Calculated properties

formula, symmetry, system, theory, remark, result, experimental value
Ba₂CaMg₃, P4/mmm, "zirconium dopant on a calcium site, 11.1% Zr", HSE, -, "near-Fermi-level density of states (DOS, window half-width ≈ 0.4 eV) 0.809 states/eV per atom", -
Ti₃TaRu₄(110) surface, P4/mmm, 6.5 Å film, GGA-PBEsol, -, WF 4.7 eV, -
MgZrRh, P4/nmm, -, r²SCAN+D3(BJ)-ATM, -, "near-Fermi-level density of states (DOS, window half-width ≈ 0.2 eV) 0.508 states/eV per atom", -
BaZnAl₃(100) surface, I-4m2, 11.2 Å film, HSE, -, "near-Fermi-level density of states (DOS, window half-width ≈ 0.2 eV) 0.428 states/eV per atom", -
KMnF3, P21/m, -, GGA-PBEsol, not the ground state, maximum spin magnetic moment on a single atom 4.349 Bohr magnetons, "KMnF3 (Pnma): ordered moment 4.8 μB (for Mn, give or take 0.2, at 10 K, by neutron diffraction, on a powder)"
Ti3InS6, R-3, "Al substituting for In, 1 in 4", GGA-PBEsol, -, "near-Fermi-level density of states (DOS, window half-width ≈ 0.4 eV) 0.527 states/eV per atom", -
γ-Si₃N₄, -, "platinum dopant on a silicon site (6-fold site), 16.7% Pt", DSH, -, theoretical largest energy gap near the Fermi level 4.369 eV; theoretical energy gap between occupied and unoccupied states 4.369 eV, "undoped Si3N4 (γ, spinel, Fd-3m): band gap 5.05 eV (direct)"
YHfN₂(11-20) surface, R-3m, 6.5 Å film, HSE, -, "near-Fermi-level density of states (DOS, window half-width ≈ 0.2 eV) 0.448 states/eV per atom", -
Sc3GaN4, C2/c, -, GGA-PBEsol, -, ΔE_f -1.6 eV per atom, -
Y₂ScAg(110) surface, P4/mmm, 4.9 Å film, r²SCAN, -, WF 2.8 eV, -
MoNi₅, F-43m, "lead dopant on a molybdenum site, 1 in 4", WC, -, "near-Fermi-level density of states (DOS, window half-width ≈ 0.4 eV) 1.144 states/eV per atom", -
Ca₄AsS₂Cl, I4/mmm, "silicon dopant on an arsenic site, 1 in 4", r²SCAN+D3(BJ), -, net μ_spin per cell 1 Bohr magnetons; maximum spin magnetic moment on a single atom 0.440 Bohr magnetons, -